Calculated properties

Formula, Space group, Case, Method, Remark, Result, experiment
Mg4S5O3, No. 146, -, DFT-LDA, doubtful: it includes the strain energy of another functional's geometry, MgO2–MgS2 mixing energy (Pa-3 endmembers as reference) 12.80 meV/atom, -
Ca3PtO4, No. 139, -, WC, -, calculated lowest direct bandgap 2.436 eV, -
Pt8NiPd, P4/m, -1.6% biaxial strain in the (001) plane, r²SCAN, "doubtful: the run may have ended in a false, metastable or unconverged electronic or spin state", lowest optical phonon frequency at Γ (imaginary shown as negative) -80.62 1/cm, -
ZnO, -, (10-10)-plane biaxial strain: +0.8%, PET-MAD-S 1.6 (machine-learned potential), -, average volume per atom 12 A^3/atom, unstrained ZnO (P63mc): volume 11.80 Å³/atom (diffraction)
rhombohedral KNbO3, No. 160, (0001)-plane biaxial strain: -2%, GGA-PBEsol, -, average volume per atom 13 A^3/atom, unstrained KNbO3 (P4mm): volume 12.98 Å³/atom (diffraction)
ZnS, No. 156, (11-20)-plane biaxial strain: +2%, GGA-PBEsol, -, total energy per atom referenced to zero strain 6.764 meV/atom; mean in-plane stress σ∥ (positive = tensile) 2.795 GPa, -
Ta3Cr5, No. 123, -, mBEEF, -, average DOS within approximately ±0.2 eV of the Fermi level 0.582 states/eV per atom, -
V2MoN3, No. 155, -, DFT-LDA, -, lowest optical phonon frequency at Γ (imaginary shown as negative) 331.7 1/cm, -
NbIrCuAl, F-43m, on the lattice of NbCoCuAl, r²SCAN-L, -, average DOS within approximately ±0.2 eV of the Fermi level 0.239 states/eV per atom; average Fermi velocity 1.790 10⁵ m/s, -
KCuS, P63/mmc, -, HSE, -, formation energy from the elements -0.8 eV per atom, -
ScSbO4, No. 65, -, WC, -, hole eff. mass (directional harmonic avg.) 1.635 m0, -
Al2Te5, No. 87, -, GGA-PBEsol, -, static εr 21, -
KNa2As, No. 160, at the lattice parameters of KNa2P, r²SCAN, -, avg. NN distance rNN 2.987 Å; ⟨d⟩ from the As site to its 10 NNs 3.196 Å, -
Mg3HgS4, No. 65, -, PBEsol+D3, without LO-TO splitting, ω_max(Γ) 331 1/cm, -
AlAsSiSe, No. 156, "+2% strain along [11-20], no Poisson relaxation", PET-MAD-S 1.6+D3(BJ) (machine-learned potential), without LO-TO splitting, ω_max(Γ) 486 1/cm, -
PtPdCo4, No. 216, -, PBEsol+DMFT, -, largest persistent d-electron local moment in the paramagnet 1.238 Bohr magnetons; highest instantaneous on-site magnetic moment of the d electrons 1.747 Bohr magnetons; quasi-particle mass in units of the bare band mass 3.111, -
CdSe, No. 136, -, optB88-vdW, -, calculated lowest direct bandgap 0.509 eV, "CdSe (hexagonal, P63mc): band gap 1.7 eV"
Cd2PtAg, No. 123, -, PET-MAD-S 1.6 (machine-learned potential), -, formation energy from the elements -0.2 eV per atom, -
Hf2MoTl, Cmmm, -, HSE, -, calculated band gap 0.0 eV, -
Mn4C5, No. 87, -, MACE-MPA-0 (machine-learned potential), -, lowest optical phonon frequency at Γ (imaginary shown as negative) -47.86 1/cm, -
As2S3, No. 62, -, PET-OMat-S+D3(BJ) (machine-learned potential), -, average volume per atom 21 A^3/atom, As2S3 (P21/c): volume 23.14 Å³/atom (diffraction)
B2PSb, No. 160, "+4.5% equibiaxial strain in (11-20), other strain components zero", HLE17, -, calculated band gap 0.7 eV, -
Ba2NiCd, No. 160, -, GGA-PBEsol, -, average DOS within approximately ±0.2 eV of the Fermi level 0.839 states/eV per atom; average Fermi velocity 3.069 10⁵ m/s; modulus of rigidity (Hill average) 4.08 GPa; VRH Young's modulus 11.35 GPa; elastic tensor component C11 33.54 GPa; elastic tensor component C12 28.14 GPa, -
Hf2Cr3Mn, R-3m, -, r²SCAN, -, a 4.962 Å; unit-cell parameter c 12.15 Å; mass per unit volume 10.92 g/cc; avg. NN distance rNN 2.622 Å; shortest Mn–X distance (X in the first shell) 2.481 Å; maximum first-shell bond length around manganese 2.481 Å, -
SrLaPd2Sb2, No. 164, -, GGA-PBEsol, -, lowest optical phonon frequency at Γ (imaginary shown as negative) 26.40 1/cm, -
MoCl3, No. 167, -, GGA-PBEsol, not the ground state; without LO-TO splitting, ω_max(Γ) 322 1/cm, -
Cd3Zn4S7, No. 160, -, GGA-PBEsol, -, conduction-band effective mass 0.14 m0, -
Y3Au2Zn, P4/mmm, -, GGA-PBEsol, -, "elastic tensor component C33 123.1 GPa; elastic tensor component C44 40.35 GPa; orientationally averaged unscreened plasma frequency 4.097 eV; basal-plane Drude plasma energy ħω_p 4.211 eV; intraband plasma frequency ωp (E ∥ c) 3.859 eV; bulk resistivity × MFP, directional mean 14.12 10⁻¹⁶ Ω m²", -
RuPt3, Cmmm, -, HSE, -, formation energy from the elements 0.1 eV per atom, -
Cs4Li4PoTe3, No. 107, -, GGA-PBEsol, -, lowest optical phonon frequency at Γ (imaginary shown as negative) 46.36 1/cm; mean electronic dielectric constant ε∞ 4.978; polarization-averaged long-wavelength refractive index 2.231; Δn (ne − no) -0.118, -
Si5C, No. 187, -, WC, -, calculated band gap 0.0 eV, -
Rb2KTeH, P4/mmm, -, HSE, -, calculated band gap 3.2 eV, -